| compound | space group | system | method | remark | result | experimental value |
|---|---|---|---|---|---|---|
| cubic Pd3Zn | Pm-3m | - | HSE12 | - | calculated band gap 0.00 eV | - |
| tetragonal ordered GaP0.25As0.5Sb0.25 | P-4m2 | - | DFT-PBEsol | - | lowest optical phonon at the zone centre (negative if imaginary) 51.44 cm⁻¹ | - |
| orthorhombic Al2Ga2P2BiSb | Pmm2 | - | DFT-HSE06 | - | calculated band gap 0.63 eV | - |
| orthorhombic Ti2PtCuAl4 | Amm2 | - | DFT-HSE06 | - | calculated band gap 0.00 eV | - |
| orthorhombic Fr2CuAgTiS4 | C222 | under uniaxial strain of +1% in the [010] direction | DFT-PBEsol | without LO-TO splitting | top optical phonon 420 cm-1 | - |
| KAg2YCl6 | R-3 | - | SevenNet-l3i5 (machine-learned potential) | - | volume 31.3 Å³/atom | - |
| tetragonal ordered GaAs0.25P0.25Sb0.5 | I-4 | under uniaxial strain of +1% in the [100] direction | B3LYP | - | calculated band gap 0.91 eV | - |
| cubic Lu2Zr2Se7 | Fd-3m | - | DFT-r2SCAN | - | calculated band gap 0.37 eV | - |
| tetragonal BaZn2GeSn | I4mm | - | SevenNet-0 (machine-learned potential) | - | energy of formation -0.42 eV/atom | - |
| tetragonal BaPdGeSi2 | I4mm | - | DFT-r2SCAN | - | lowest optical phonon at the zone centre (negative if imaginary) 111.1 cm⁻¹ | - |
| hexagonal W3Ta2C5 | P-6m2 | fixed W3Mo2C5 cell | DFT-HSE06 | - | calculated band gap 0.00 eV | - |
| orthorhombic Cu6SnMoSe4S4 | Imm2 | - | DFT-PBEsol | - | energy of formation -0.37 eV/atom | - |
| Li3As | Fm-3m | - | WC | - | volume 14.2 Å³/atom | Li3As (P63/mmc): volume 16.27 Å³/atom (diffraction) |
| L12 Ni3Ge | - | (111) in-plane biaxial strain of -1.5% | DFT-r2SCAN | - | mean Fermi velocity 1.555 10⁵ m/s; energy relative to the unstrained cell 6.805 meV/atom; mean in-plane stress, positive in tension -6.814 GPa | - |
| orthorhombic NaNO2 (sodium nitrite) | Imm2 | - | PBEsol+D3 | - | volume 12.9 Å³/atom | volume 13.00 Å³/atom (30 K, diffraction) |
| La3RuSb | Pm-3m | - | DFT-HSE06 | - | density of states within about 0.2 eV of the Fermi level 0.710 states/eV per atom; shear modulus (Hill average) 22.65 GPa; Young's modulus (Hill average) 59.91 GPa; Poisson's ratio (Hill average) 0.323; longitudinal speed of sound in a polycrystal 3.596 km/s; transverse speed of sound in a polycrystal 1.841 km/s | - |
| K2SiH6 | Fm-3m | - | MACE-MPA-0 (machine-learned potential) | - | energy of formation -0.24 eV/atom | - |
| trigonal CsYHgF6 | P312 | under uniaxial strain of +2% in the [0001] direction | DFT-r2SCAN | without LO-TO splitting | top optical phonon 445 cm-1 | - |
| rhombohedral B5P3Sb2 | R3m | (0001) in-plane biaxial strain of +2% | DFT-r2SCAN | - | strain normal to the (0001) plane -0.429 % | - |
| Y2ZnAl | Imm2 | - | DFT-PBEsol | - | bulk modulus 62 GPa | - |
| cubic Tl3VSe4 | I-43m | - | DFT-HSE06 | - | calculated smallest direct gap 2.413 eV | - |
| palmierite-type Ba3Nb2O8 | R-3m | - | DFT-PBEsol | - | lowest optical phonon at the zone centre (negative if imaginary) -60.20 cm⁻¹; mean electronic relative permittivity 3.888; long-wavelength refractive index (mean over directions) 1.972; birefringence (extraordinary less ordinary index) 0.035 | - |
| MgYScIn | F-43m | - | SG4 | - | energy of formation -0.35 eV/atom | - |
| trigonal SrCdS2O8 | P-3m1 | - | DFT-PBEsol | - | elastic constant C33 93.44 GPa; elastic constant C44 19.98 GPa; Poisson's ratio (Hill average) 0.360; longitudinal speed of sound in a polycrystal 5.065 km/s; transverse speed of sound in a polycrystal 2.371 km/s; elastic Debye temperature 326.6 K | - |
| InGa2N2As | P3m1 | at 15 GPa | DFT-r2SCAN | - | volume 14.6 Å³/atom | - |
| monoclinic LaErIr2Al | C2 | - | SevenNet-0 (machine-learned potential) | - | highest zone-centre vibration of the computed cell 277.5 cm⁻¹ | - |
| trigonal RbLiZnF6 | P312 | fixed RbLiHgF6 cell | TASK | doubtful: a missing or small moment may come from starting with too little spin, or none | calculated band gap 0.00 eV | - |
| Pb5SnS6 | C2/m | - | DFT-HSE06 | - | volume 26.3 Å³/atom | - |
| CaNb2Ir2 | I4/mmm | - | DFT-HSE06 | - | elastic constant C33 227.8 GPa; elastic constant C44 49.81 GPa; Poisson's ratio (Hill average) 0.339; longitudinal speed of sound in a polycrystal 4.931 km/s; transverse speed of sound in a polycrystal 2.432 km/s; elastic Debye temperature 297.6 K | - |
| orthorhombic HfTi2Fe3Al6 | Imm2 | fixed HfTi2Ru3Al6 cell | DFT-PBEsol | without LO-TO splitting | top optical phonon 380 cm-1 | - |
| NiAs-type scandium monotelluride | - | under uniaxial strain of -1% in the [1-100] direction | DFT-r2SCAN | - | density of states within about 0.2 eV of the Fermi level 0.766 states/eV per atom; mean Fermi velocity 3.061 10⁵ m/s; energy relative to the unstrained cell 0.429 meV/atom; uniaxial stress, positive in tension -0.691 GPa | - |
| tetragonal ScPt2 | I4/mmm | - | BLYP | - | volume 18.3 Å³/atom | - |